Crystal & Space group & System & Method & Remark & Result & measured \\
\hline
MgPtCu2 & P4/mmm, #123 & - & PET-OMat-S (machine-learned potential) & - & energy of formation -0.38 eV per atom & - \\
VCu4 & C2/m, #12 & - & HSE06 & not the ground state & calculated band gap 0.00 eV & - \\
Ba3Ti2Te6 & I4/mmm, #139 & - & HSE06 & - & net moment 0.18 μB per atom & - \\
ZnAl6SiN8 & P-42m, #111 & - & r2SCAN & - & energy of formation -1.40 eV per atom & - \\
InGa3PBi3 & P3m1, #156 & - & PET-OMAD-S (machine-learned potential) & - & bulk modulus 42 GPa & - \\
iridium & R-3m, #166 & - & PBEsol & - & resistivity from phonons at 300 K (in the basal plane) 8.153 μΩ cm; resistivity from phonons at 300 K (along c) 10.25 μΩ cm; electron-phonon coupling constant λ 0.512; electrons' mean free path at 300 K 5.826 nm & Ir (Fm-3m): resistivity 5.3 μΩ cm (293 K); Ir (fcc, Fm-3m): resistivity 5.3 μΩ cm (273 K), electron–phonon coupling constant 0.35 \\
BaInPdCd & R3m, #160 & - & LDA & without LO-TO splitting & top optical phonon 165 cm⁻¹ & - \\
Ba3In2O6 & I4/mmm, #139 & -1% [110] uniaxial strain & PBEsol & - & static permittivity 27.4 & - \\
W2NiAl3 & R-3m, #166 & -3% [0001] uniaxial strain & HSE06 & - & density of states within about 0.2 eV of the Fermi level 0.277 states/eV per atom; energy relative to the unstrained cell 17.84 meV/atom; uniaxial stress, positive in tension -14.35 GPa & - \\
Sn2Ge5C & Cmm2, #35 & - & PBEsol & - & lowest optical phonon at the zone centre (negative if imaginary) 57.57 cm⁻¹ & - \\
Rb2SrCdCl6 & Fm-3m, #225 & - & optB88-vdW & - & lowest optical phonon at the zone centre (negative if imaginary) -61.67 cm⁻¹ & - \\
IrRh3 & P4/mmm, #123 & - & PBEsol & - & resistivity times mean free path, ρλ (in the basal plane) 3.852 10⁻¹⁶ Ω m²; resistivity times mean free path, ρλ (along c) 4.207 10⁻¹⁶ Ω m² & - \\
Li2MgZnAs2 & P-4m2, #115 & - & PBEsol & - & volume 18.2 Å³ per atom & - \\
TaWSe2Te2 & P3m1 & -0.5% biaxial strain in the (0001) plane & r2SCAN & - & density of states within about 0.2 eV of the Fermi level 0.472 states/eV per atom & - \\
CsLiMgO2 & C2/m, #12 & - & HSE06+BSE & - & binding energy of the lowest direct exciton 0.475 eV; energy of the lowest bright exciton 4.595 eV; refractive index at 589 nm with excitons 1.909 & - \\
Zr6PtAg & Pm-3, #200 & - & PBEsol & - & density of states within about 0.2 eV of the Fermi level 1.180 states/eV per atom & - \\
In5P2Sb3 & Imm2, #44 & - & r2SCAN & without LO-TO splitting & top optical phonon 315 cm⁻¹ & - \\
In3GaAsSb3 & Pm, #6 & - & SCAN0 & - & calculated band gap 0.60 eV & - \\
CrSn4 & Im-3m, #229 & fixed CrAl4 cell & r2SCAN & - & net moment 0.40 μB per atom & - \\
V2TaWGe8 & P-1, #2 & - & optB88-vdW & - & density of states within about 0.4 eV of the Fermi level 0.416 states/eV per atom; energy of mixing from VTaGe4 and VWGe4 in the C2/m structure -1.252 meV/atom & - \\
K2Ag2Cd2Se3S & P1, #1 & - & PBEsol & - & mean electron mass 0.32 electron masses & - \\
Pb2CdS2Se & P-3m1, #164 & pressure: 2 GPa & r2SCAN & without LO-TO splitting & top optical phonon 255 cm⁻¹ & - \\
Zr2PdAl3 & R-3m, #166 & - & LDA & doubtful: it includes the strain energy of another functional's geometry & energy of formation -0.70 eV per atom & - \\
VPtAl2 & P4/mmm & - & HSE06 & - & calculated band gap 0.00 eV & - \\
CuTe2S & Cm, #8 & - & r2SCAN & - & volume 24.6 Å³ per atom & - \\
Mg2HgZnTe3S & Cm, #8 & - & r2SCAN+rVV10 & doubtful: it includes the strain energy of another functional's geometry & energy of formation -0.77 eV per atom & - \\
MgTi2Cu3 & P4/mmm & on the lattice of MgTi2Pd3 & r2SCAN & without LO-TO splitting & top optical phonon 219 cm⁻¹ & - \\
MgZn2O3 & P-3m1, #164 & - & r2SCAN+D3(BJ) & - & calculated smallest direct gap 2.586 eV & MgZn2O3 (alloy, P63mc): band gap 3.99 eV (film, optical transmission) \\
Zn2Y2Cu2As3P & Cm, #8 & +2% equibiaxial strain in (001) & r2SCAN & - & energy relative to the unstrained cell 6.123 meV/atom; mean in-plane stress, positive in tension 2.592 GPa & - \\
Mg2HgSn & Fm-3m, #225 & - & PET-MAD-S 1.6 (machine-learned potential) & - & shear modulus (Hill average) 1.99 GPa; Young's modulus (Hill average) 5.90 GPa; elastic constant C11 59.11 GPa; elastic constant C12 44.77 GPa; elastic constant C44 0.51 GPa; Poisson's ratio (Hill average) 0.480 & - \\
MgRuPd2 & P4/mmm & - & HSE06 & - & elastic constant C44 88.06 GPa & - \\
MgSnO3 & P21/m & -0.8% uniaxial strain along [010] & DSH & - & calculated smallest direct gap 6.044 eV & - \\